HSE12s run on Ag3Cu7(110) slab in P4/mmm, no. 123, slab thickness = 6.0 Å finished: theoretical band gap = 0.00 eV
DFT (r2SCAN) run on NbRuAu(100) slab in Cmcm, no. 63, slab thickness = 4.6 Å finished: work function = 4.38 eV
DFT (r2SCAN) run on ZrNbRu2 in Fm-3m, neutral Ru-on-Nb antisite, 32-atom cell finished: mean outward shift of the defect site's first shell of neighbours = 0.149 Å, largest shift of a host atom = 0.188 Å
PBEsol+DMFT run on PdCoSb4 in P21/c finished: largest lasting moment of a d shell in the paramagnet = 0.093 μB, largest instantaneous moment of a d shell = 1.348 μB, mass enhancement of the quasiparticles = 1.095
DFT-LDA run on Ni3AgAl4(110) slab in P4/mmm, no. 123, slab thickness = 6.1 Å (remark: doubtful: it includes the strain energy of another functional's geometry) finished: surface energy = 1.75 J/m²
DFT (r2SCAN) run on SnSi2 in P2/m, no. 10, neutral antisite Si on the Sn sublattice (next to 2 Si and 2 Sn), 24-atom supercell, Sn-rich conditions finished: defect formation energy = -0.44 eV
SevenNet-l3i5+D3(BJ) (machine-learned potential) run on ordered SrHf0.75Ti0.25O3 in P-1, no. 2, As incorporated on the O sublattice (site 5 of 6), 1-in-24 replacement finished: substitution energy = 7.80 eV
hybrid DFT (HSE06) run on Ti3TaRu4 in P4/mmm, no. 123 (remark: doubtful: it includes the strain energy of another functional's geometry) finished: energy of formation = -0.89 eV per atom
DFT-LDA run on Cd3Zn3S5Se in P1, neutral Zn-on-Cd antisite (next to 4 S), 24-atom cell, from the pure elements (remark: doubtful: it includes the strain energy of another functional's geometry) finished: defect formation energy = -0.35 eV
SevenNet-l3i5 (machine-learned potential) run on Mg2La3In in C2/m, Ge substituting for In, 1 in 4 finished: substitution energy = -0.61 eV
DFT (r2SCAN) run on SnS in P212121, (001) surface, 19.4 Å film finished: theoretical band gap = 0.76 eV [measured: bulk SnS (alpha-SnS, orthorhombic Pnma): band gap 1.05 eV]
DFT (r2SCAN) run on Ba2Se3 in Cmc2_1, no. 36, neutral native Se interstitial, 30-atom supercell, Se-rich conditions finished: defect formation energy = -0.08 eV
hybrid DFT (HSE06) run on rock-salt TaC in Fm-3m, Sc substituting for Ta, 1 in 27 finished: substitution energy = -1.09 eV
HISS run on ZrTi6Sb6 in P6/mmm finished: density of states within about 0.4 eV of the Fermi level = 0.301 states/eV per atom
DFT (r2SCAN) run on Al6P2As3Sb in Pmm2 finished: transverse speed of sound in a polycrystal = 3.614 km/s, elastic Debye temperature = 420.2 K
DFT (r2SCAN) run on PuOsB4 in Cmmm, no. 65 (remark: not the ground state) finished: density of states within about 0.4 eV of the Fermi level = 0.427 states/eV per atom, spin polarisation near the Fermi level = 58.17 %, largest spin moment on one atom = 4.674 μB
r2SCAN+rVV10 run on α-TiCl3 (remark: doubtful: the run may have ended in a false, metastable or unconverged electronic or spin state) finished: density of states within about 0.2 eV of the Fermi level = 0.687 states/eV per atom, spin polarisation near the Fermi level = 100 %
optB88-vdW run on Zr3Ge2 in P4/mbm, no. 127, Hf incorporated on the Zr sublattice (6-fold site), 8.33% Hf doping finished: density of states within about 0.4 eV of the Fermi level = 0.733 states/eV per atom
DFT (r2SCAN) run on LiMnBO3 in P-6, no. 174, Pd incorporated on the Li sublattice, 1-in-6 replacement (remark: not the ground state) finished: net spin moment of the cell = 29 μB, largest spin moment on one atom = 4.305 μB
hybrid DFT (HSE06) run on Cd3Hg3S2Se4 in P1, no. 1 finished: theoretical band gap = 0.81 eV
hybrid DFT (HSE06) run on ScAu8Ga2(100) slab in P-1, no. 2, slab thickness = 9.9 Å finished: theoretical band gap = 0.00 eV
optB88-vdW run on Cu2HfSe2Te in C2/m, (110) surface, 7.7 Å film finished: electron affinity = 4.17 eV
HISS run on Pd4Ga3Ge in R3, no. 146, neutral B interstitial defect, 32 atoms/cell finished: density of states within about 0.4 eV of the Fermi level = 0.226 states/eV per atom
LDA+SOC run on Ta2W3, (001)-oriented film, approximately 8 Å thick, {100} in cubic notation, with molybdenum replacing the outermost tungsten finished: density of states within about 0.2 eV of the Fermi level = 1.403 states/eV per atom